La4AsO2 (C2/m); r²SCAN+rVV10; volume 24 Å³ per atom
LaScSiO5 (P-1); r2SCAN meta-GGA; volume 13 Å³ per atom
orthorhombic N3PaTi (#62); r2SCAN meta-GGA; volume 12 Å³ per atom
rhombohedral B6W2Zr (#166); DFT (PBEsol); volume 9 Å³ per atom
triclinic AgCuO2Pd (#2); r2SCAN meta-GGA; volume 13 Å³ per atom
triclinic Bi2CaGe2 (#2); r2SCAN meta-GGA; volume 28 Å³ per atom
tetragonal Al2Ga3Mn7 (#123); r2SCAN meta-GGA; volume 14 Å³ per atom
trigonal Al2N (#156); r2SCAN meta-GGA; volume 13 Å³ per atom
cubic F6HfSr (#225); r2SCAN meta-GGA; volume 22 Å³ per atom; vs lab value: F6HfSr (P21/c): volume = 15.94 Å³/atom (293 K, diffraction)
monoclinic AgBSe3Zn (#9); r²SCAN+rVV10; volume 20 Å³ per atom
monoclinic InLaN5Sc3 (#8); r2SCAN meta-GGA; volume 13 Å³ per atom
rhombohedral Ni3SnTe4 (#160); r²SCAN+rVV10; volume 22 Å³ per atom
orthorhombic Al5PSr3 (#59); r2SCAN meta-GGA; volume 26 Å³ per atom
anhydrite (CaSO4) (Cmcm); r2SCAN meta-GGA; volume 13 Å³ per atom; vs lab value: volume = 12.71 Å³/atom (diffraction)
monoclinic InO5TiY (#12); r2SCAN meta-GGA; volume 12 Å³ per atom
orthorhombic AsB4C4Ca3Fe2P (#41); r2SCAN meta-GGA; volume 13 Å³ per atom
tetragonal Ca3IrO5 (#123); r2SCAN meta-GGA; volume 14 Å³ per atom
B20 MnSi; DFT (PBEsol); volume 11 Å³ per atom; vs lab value: volume = 11.84 Å³/atom (diffraction)
tetragonal MoSi (#129); r2SCAN meta-GGA; volume 14 Å³ per atom
monoclinic RhS4ScSr (#11); r2SCAN meta-GGA; volume 22 Å³ per atom
tetragonal O6Ru2Te (#136); r2SCAN meta-GGA; volume 11 Å³ per atom
triclinic Cu3RuSi3 (#2); r2SCAN meta-GGA; volume 13 Å³ per atom
triclinic Cu2O4Zn3 (#1); r2SCAN meta-GGA; volume 12 Å³ per atom
tetragonal AlFeLa (#129); r²SCAN+rVV10; volume 22 Å³ per atom
CuSnOF7 (P4mm); r²SCAN+rVV10; volume 14 Å³ per atom
monoclinic N5SrVZr2 (#11); r2SCAN meta-GGA; volume 12 Å³ per atom
orthorhombic Ga2Hf2NbTi (#26); r2SCAN meta-GGA; volume 18 Å³ per atom
ZnMnN2 (P1); r2SCAN meta-GGA; volume 11 Å³ per atom
hexagonal CuDy3S7Si (#173); r²SCANh; volume 20 Å³ per atom
MoF5 (C2/m); r²SCAN+U+rVV10; volume 13 Å³ per atom
trigonal Ga2O3SSr (#163); r²SCANh; volume 16 Å³ per atom
trigonal CdSb2SnTeZn (#156); r²SCAN+rVV10; volume 32 Å³ per atom